Calculated properties

Compound; Space group; Case; experimental value; Theory; Remark; Magnetic moment [μB/atom]
tetragonal MnVCaP₂; I4̄m2; -; -; rVV10; doubtful: it relaxed to a cell whose proportions differ from the given one's by over 8%; 0.3
tetragonal Al₅Ni₂Mn; I4/mmm; -; -; SCAN; -; 0.3
ilmenite-type MnGeO₃; R3̄; -1.5% biaxial strain in (0001), no Poisson relaxation; -; r2SCAN; -; 0.0
CsK2MnS4; I-42m; -; -; RS-DDH; -; 0.2
trigonal VTiSTe₃; P3m1; lattice fixed to that of TiTaSTe₃; -; HSE06; -; 0.3
UAsTe; P4/nmm; -; UAsTe (I4/mmm): saturation moment per atom = 0.43 μB (magnetization); AM05+SOC; -; 0.6
Co2Ag2Ir3; Cm; +1.6% biaxial strain in the (001) plane, other dimensions held; -; PBEsol; -; 0.6
orthorhombic NiPtCo₄Fe₄; Amm2; -4.5% [001] uniaxial strain, lateral dimensions fixed; -; r2SCAN; -; 1.9
tetragonal OsCoSr₂O₆; -; -; -; PBEsol; -; 0.4
tetragonal Zn₂BeMnS₄; I4̄2m; lattice fixed to that of MgBeZn₂S₄; -; r2SCAN; -; 0.6
orthorhombic CuAg₂F₄; Cmce; -; -; PBEsol+U+D3(BJ); -; 0.1
orthorhombic Mn₂CdO₄; Imma; -; -; HSE03; -; 0.3
orthorhombic AgPd₃Fe; Cmcm; -; -; r2SCAN; -; 0.8
D03 GaFe₃; -; -; -; PBEsol; -; 1.5
trigonal AlErSi₂; P3̄m1; -; -; HISS; -; 0.8
tetragonal NiFe₄Mn₄; I4/mmm; -; -; PBEsol; -; 1.2